{"compound": "tetragonal Na3PS4", "space_group": "P-421c", "lab value": "a = 6.952, c = 7.076 Å (tetragonal)", "method": "revTPSS", "lattice parameter a [angstrom]": 6.954, "unit-cell parameter c [angstrom]": 7.109}
{"compound": "zirconium disilicide (ZrSi₂)", "space_group": "Cmcm, #63", "method": "SCAN", "bulk elastic modulus [GPa]": 131}
{"compound": "YNiSi3", "space_group": "Cmmm", "lab value": "a = 3.93, b = 21.021, c = 3.96 Å (single crystal, single-crystal X-ray diffraction, on the paper's own axes)", "method": "B3LYP", "lattice parameter a [angstrom]": 3.965, "unit-cell edge length b [angstrom]": 21.032, "unit-cell parameter c [angstrom]": 4.009}
{"compound": "uranium trisilicide (USi₃)", "space_group": "Pm3̄m, #221", "lab value": "volume = 16.36 Å³/atom (diffraction)", "method": "AM05", "V/N [Å^3/atom]": 15.6}